| formula | space group | system | functional | volume per atom [Å^3/atom] | experiment |
|---|---|---|---|---|---|
| cubic PbTiO3 | Pm-3m | - | PET-OMat-S+D3(BJ) (machine-learned potential) | 12.3 | PbTiO3 (P4mm): volume = 12.67 Å³/atom (158 K, diffraction) |
| BaYCuCoO5 | P4mm | +3% uniaxial strain along [100] | CHGNet 0.3.0 (machine-learned potential) | 13.2 | - |
| tetragonal BaAl4 | I4/mmm | +1.5% biaxial strain in the (001) plane | DFT-PBE | 24.1 | - |
| orthorhombic ordered Sc0.5In0.5N | Pmn2_1 | +1.6% uniaxial strain along [001] | DFT (r2SCAN) | 15.0 | - |